Simulation summary

With DFT (PBE), we obtain for huntite-type holmium aluminum borate a volume per atom of 9.2 A^3/atom. As measured, it has a volume of 9.00 Å³/atom (100 K, diffraction).
With PBEsol+DMFT at 600 K, we obtain for rutile-type chromium dioxide (double counting: following, kelvin: 600) a proportion of states on the magnetic ions at that gap's poorer edge of 0.0 %.
With DFT (PBE), we obtain for HoAl4 [Imma] a ρ of 4.79 g/cm³, a decomposition energy ΔEd (compound minus competing phases) of 10 meV per atom and a DOS(EF) of 0.29 per eV per atom.
Calculations on Sr3RuN3 [P6_3/m] with r2SCAN meta-GGA yield a heat of formation of -0.72 eV atom⁻¹.
With r2SCAN+U+rVV10, we obtain for Mg3NiO4 [I4/mmm] a volume per atom of 9.2 A^3/atom.
Calculations on MnFeSiN3 [C2] with a study of an altermagnet's splitting in HSE06 (with r2SCAN's k-mesh correction) (remark: from a coarse k-mesh) yield an average altermagnetic splitting ⟨ΔE⟩ from HSE06 of 0.065 eV.
Calculations on Cs4AgBi [I4_1/amd] with DFT (PBE) yield a theoretical bandgap energy of 0.36 eV.
With r2SCAN+rVV10, we obtain for Sr2SeBr2 [P-3m1] a heat of formation of -2.37 eV atom⁻¹.
Calculations on ScTiRe [I4mm] with r2SCAN meta-GGA yield a heat of formation of -0.19 eV atom⁻¹.
Calculations on Li2FeF5 [C2/c] with r2SCAN+U yield a max. atomic moment of 4.06 μ_B, a saturation magnetization of 0.00 T and an energy change from FM to the most stable non-FM ordering of -18 meV per magnetic atom.
Calculations on Nb2PbC [P-3m1] with r2SCAN meta-GGA yield a ρ of 9.34 g/cm³, a decomposition energy ΔEd (compound minus competing phases) of 83 meV per atom, a cohesive energy of the solid of 6.18 eV atom⁻¹ and a DOS(EF) of 0.40 per eV per atom.
With r2SCAN meta-GGA, we obtain for MgNiP [F-43m] a theoretical bandgap energy of 0.00 eV.
Calculations on TiRh2Al2 [P4/mmm] with r2SCAN meta-GGA yield a heat of formation of -0.95 eV atom⁻¹.
With r2SCAN meta-GGA, we obtain for NbAu5Ga2 [Pbam] a bulk elastic modulus of 107 GPa.
With r2SCAN+rVV10, we obtain for RbZnAs [P6_3/mmc] a bulk elastic modulus of 37 GPa.
With r2SCAN meta-GGA, we obtain for BeCr2S4 [Fd-3m] a magnetic moment per atom of 0.00 μB per atom.
Calculations on Na2PbO(OH)2 [P4/nmm] with r2SCAN+rVV10 yield a volume per atom of 12.8 A^3/atom.
Calculations on Rb2HfO3 [C2/m] with r2SCAN+rVV10 yield a magnetic moment per atom of 0.00 μB per atom.
Calculations on S2O3F2 [P1] with r2SCAN+D4 yield a ρ of 2.37 g/cm³ and a decomposition energy ΔEd (compound minus competing phases) of 204 meV per atom.
With HSE06 hybrid DFT, we obtain for spinel cobalt ferrite [Fd-3m] an Eg^HSE06 of 1.70 eV.
With r2SCAN+rVV10, we obtain for TiSnF8 [P2] a volume per atom of 13.2 A^3/atom.
Calculations on LiCoN [Pnma] with a learned potential, on a structure that the potential relaxed and DFT didn't yield a mean atomic volume of the structure optimised with a machine-learned potential and not with DFT of 9.88 A^3/atom, a MLIP formation energy (MLIP-relaxed structure, no DFT relaxation) of -0.221 eV atom⁻¹ and a ML-potential decomposition energy (negative if stable, structure relaxed by the potential and not by DFT) of 6 meV per atom.
Calculations on Sm4N [Pm-3m] with the free ion's multiplets yield an effective magnetic moment of the free f ion at 300 K of 1.6 μ_B.
With DFT (PBE), we obtain for BaLa2TiS5 [I4/mcm] a heat of formation of -1.95 eV atom⁻¹.